DFT results

PBE+D3(BJ) predicts that a sheet of ZnAl2S4 (two layers, parallel, S over a deeper S) has an a-axis lattice constant of 3.629 Å, a ⟨dNN⟩ of 2.280 Å, an out-of-plane distance between the outermost atoms of 20.85 Å and an interlayer separation d (center to center) of 11.84 Å.
PBE+D3(BJ) gives WMoSe2Te2 (P3m1) an a-axis lattice constant of 3.387 Å, a unit cell dimension c of 13.20 Å, a D_calc of 8.773 g cm⁻³, a ⟨dNN⟩ of 2.600 Å and an average distance between Se and its 3 nearest neighbours of 2.543 Å.
PBE+D3(BJ) gives a free-standing 2D crystal of S1 Se1 Zr1 (two layers, turned 180°, Se over Zr) an a-axis lattice constant of 3.692 Å, a ⟨dNN⟩ of 2.598 Å, an out-of-plane distance between the outermost atoms of 9.034 Å and an interlayer separation d (center to center) of 5.987 Å.
GGA-PBEsol predicts that 2H-CuScO2 (P63/mmc) has an a-axis lattice constant of 3.200 Å, a unit cell dimension c of 11.30 Å, a D_calc of 4.657 g cm⁻³, a ⟨dNN⟩ of 1.888 Å and an average distance between Sc and its 6 nearest neighbours of 2.106 Å. When it is measured, a = 3.223, c = 11.413 Å.
PBE+D3(BJ) predicts that a sheet of TaS2 (two layers, parallel, S over S) has an a-axis lattice constant of 3.337 Å, a ⟨dNN⟩ of 2.468 Å, an out-of-plane distance between the outermost atoms of 9.462 Å and an interlayer separation d (center to center) of 6.372 Å.
GGA-PBE predicts that WTiO4 (Cmmm) has an a-axis lattice constant of 6.681 Å, a b lattice parameter of 6.919 Å, a unit cell dimension c of 2.873 Å, a D_calc of 7.395 g cm⁻³, a ⟨dNN⟩ of 1.991 Å and an average distance between Ti and its 6 nearest neighbours of 1.999 Å.
GGA-PBEsol gives Cd2STe (P-4m2) an a-axis lattice constant of 4.371 Å, a unit cell dimension c of 6.136 Å, a D_calc of 5.445 g cm⁻³, a ⟨dNN⟩ of 2.621 Å and an average distance between Te and its 4 nearest neighbours of 2.781 Å.
r2SCAN+D3(BJ) gives a free-standing 2D crystal of cadmium dibromide (CdBr₂) (two layers, turned 180°, Br over Br) an a-axis lattice constant of 3.982 Å, a ⟨dNN⟩ of 2.785 Å, an out-of-plane distance between the outermost atoms of 10.15 Å and an interlayer separation d (center to center) of 7.002 Å.
PBE+D3(BJ) gives a free-standing 2D crystal of As1 Bi1 Se2 Te1 (two layers, turned 180°, Te over Se) an a-axis lattice constant of 4.017 Å, a ⟨dNN⟩ of 2.832 Å, an out-of-plane distance between the outermost atoms of 17.34 Å and an interlayer separation d (center to center) of 10.49 Å.
GGA-PBEsol predicts that tetragonal Cu1 Mn2 Ni1 Sb2 (P-4m2) has an a-axis lattice constant of 4.165 Å, a unit cell dimension c of 5.945 Å, a D_calc of 7.660 g cm⁻³, a ⟨dNN⟩ of 2.543 Å and an average distance between Sb and its 10 nearest neighbours of 2.796 Å.
LDA gives hexagonal As1 Pt1 Sr1 (P6₃/mmc) an a-axis lattice constant of 4.217 Å, a unit cell dimension c of 8.819 Å, a D_calc of 8.747 g cm⁻³, a ⟨dNN⟩ of 2.718 Å and an average distance between Sr and its 12 nearest neighbours of 3.284 Å. Experiment gives it a = 4.246, c = 8.967 Å (modified Ni2In type).
rev-vdW-DF2 predicts that a free-standing 2D crystal of niobium(IV) sulfide (NbS₂) (two layers, turned 180°, S over Nb) has an a-axis lattice constant of 3.324 Å, a ⟨dNN⟩ of 2.477 Å, an out-of-plane distance between the outermost atoms of 9.243 Å and an interlayer separation d (center to center) of 6.106 Å.
r²SCAN gives hexagonal Al1 C1 Nb1 W1 (P6₃mc) an a-axis lattice constant of 3.050 Å, a unit cell dimension c of 13.71 Å, a D_calc of 9.489 g cm⁻³, a ⟨dNN⟩ of 2.300 Å and an average distance between Nb and its 3 nearest neighbours of 2.182 Å.
PBE+D3(BJ) gives a free-standing 2D crystal of Hf1 S1 Te1 (two layers, turned 180°, Te over Te) an a-axis lattice constant of 3.749 Å, a ⟨dNN⟩ of 2.653 Å, an out-of-plane distance between the outermost atoms of 9.557 Å and an interlayer separation d (center to center) of 6.325 Å.
GGA-PBEsol predicts that alpha-zirconium has an a-axis lattice constant of 3.184 Å, a unit cell dimension c of 5.122 Å, a D_calc of 6.736 g cm⁻³, a ⟨dNN⟩ of 3.153 Å and an average distance between Zr and its 12 nearest neighbours of 3.168 Å. In experiments on Zr (P63/mmc), a = 3.23 Å (hexagonal) and the density is 6.5 g/cm³ (α).
LDA predicts that rhombohedral ordered AlAs₀.₅Sb₀.₅ (R3m) has an a-axis lattice constant of 4.162 Å, a unit cell dimension c of 20.45 Å, a D_calc of 4.071 g cm⁻³, a ⟨dNN⟩ of 2.502 Å and an average distance between Al and its 4 nearest neighbours of 2.553 Å.
PBE+D3(BJ) gives a free-standing 2D crystal of platinum disulphide (PtS₂) (two layers, parallel, S over Pt) an a-axis lattice constant of 3.537 Å, a ⟨dNN⟩ of 2.388 Å, an out-of-plane distance between the outermost atoms of 7.851 Å and an interlayer separation d (center to center) of 5.370 Å.
GGA-PBE predicts that tetragonal As2 Cd1 Mg2 (P-4m2) has an a-axis lattice constant of 3.941 Å, a unit cell dimension c of 7.120 Å, a D_calc of 4.668 g cm⁻³, a ⟨dNN⟩ of 2.714 Å and an average distance between Cd and its 4 nearest neighbours of 2.749 Å.
PBE+D3(BJ) gives a sheet of Bi2Se3 an a-axis lattice constant of 4.118 Å, a ⟨dNN⟩ of 2.899 Å and an out-of-plane distance between the outermost atoms of 7.043 Å.
GGA-PBEsol predicts that ZnCdTe2 (P-4m2) has an a-axis lattice constant of 4.429 Å, a unit cell dimension c of 6.315 Å, a D_calc of 5.805 g cm⁻³, a ⟨dNN⟩ of 2.685 Å and an average distance between Zn and its 4 nearest neighbours of 2.648 Å.
PBE+D3(BJ) gives a free-standing 2D crystal of Bi1 Sb1 Se2 Te1 (two layers, turned 180°, Se over Sb) an a-axis lattice constant of 4.148 Å, a ⟨dNN⟩ of 2.901 Å, an out-of-plane distance between the outermost atoms of 17.06 Å and an interlayer separation d (center to center) of 9.822 Å.
PBE+D3(BJ) gives a free-standing 2D crystal of S1 Se1 W1 (two layers, parallel, S over a hollow) an a-axis lattice constant of 3.218 Å, a ⟨dNN⟩ of 2.454 Å, an out-of-plane distance between the outermost atoms of 9.523 Å and an interlayer separation d (center to center) of 6.261 Å.
PBE+D3(BJ) gives a free-standing 2D crystal of B2 S2 Te1 (two layers, parallel, S over a deeper S) an a-axis lattice constant of 3.098 Å, a ⟨dNN⟩ of 2.043 Å, an out-of-plane distance between the outermost atoms of 16.07 Å and an interlayer separation d (center to center) of 9.586 Å.
rev-vdW-DF2 gives a sheet of WTe2 an a-axis lattice constant of 3.533 Å, a ⟨dNN⟩ of 2.734 Å and an out-of-plane distance between the outermost atoms of 3.641 Å.
PBE+D3(BJ) gives a free-standing 2D crystal of Al2 Ge1 I2 (two layers, turned 180°, I over Al) an a-axis lattice constant of 3.875 Å, a ⟨dNN⟩ of 2.741 Å, an out-of-plane distance between the outermost atoms of 16.46 Å and an interlayer separation d (center to center) of 9.973 Å.
GGA-PBE predicts that monoclinic Bi1 Sb1 Se3 (Cc) has an a-axis lattice constant of 10.88 Å, a b lattice parameter of 7.963 Å, a unit cell dimension c of 7.315 Å, a D_calc of 6.184 g cm⁻³, a ⟨dNN⟩ of 2.718 Å and a conventional unit-cell parameter β of 105.7 degrees.
PBE+D3(BJ) gives a sheet of InGaSe2 an a-axis lattice constant of 3.897 Å, a ⟨dNN⟩ of 2.575 Å and an out-of-plane distance between the outermost atoms of 5.128 Å.
GGA-PBE gives ZrN (P63/mmc) an a-axis lattice constant of 3.194 Å, a unit cell dimension c of 5.495 Å, a D_calc of 7.199 g cm⁻³, a ⟨dNN⟩ of 2.299 Å and an average distance between Zr and its 6 nearest neighbours of 2.299 Å. In the lab, ZrN (cubic, Fm-3m) shows a density of 7.3 g/cm³ (293 K).
r2SCAN+D3(BJ) gives a free-standing 2D crystal of gallium(III) antimonide (GaSb) an a-axis lattice constant of 3.494 Å, a ⟨dNN⟩ of 2.750 Å and an out-of-plane distance between the outermost atoms of 5.695 Å.
LDA predicts that trigonal Co1 Ir1 Ru1 (P3m1) has an a-axis lattice constant of 2.629 Å, a unit cell dimension c of 6.266 Å, a D_calc of 15.59 g cm⁻³, a ⟨dNN⟩ of 2.527 Å and an average distance between Ru and its 12 nearest neighbours of 2.609 Å.
PBE+D3(BJ) predicts that trigonal S2 Se2 Sn1 Ti1 (P3m1) has an a-axis lattice constant of 3.603 Å, a unit cell dimension c of 11.63 Å, a D_calc of 4.933 g cm⁻³, a ⟨dNN⟩ of 2.546 Å and an average distance between Se and its 3 nearest neighbours of 2.630 Å.
r2SCAN+D3(BJ) predicts that a free-standing 2D crystal of cadmium dichloride (CdCl₂) (two layers, parallel, Cl over Cd) has an a-axis lattice constant of 3.831 Å, a ⟨dNN⟩ of 2.643 Å, an out-of-plane distance between the outermost atoms of 8.786 Å and an interlayer separation d (center to center) of 5.887 Å.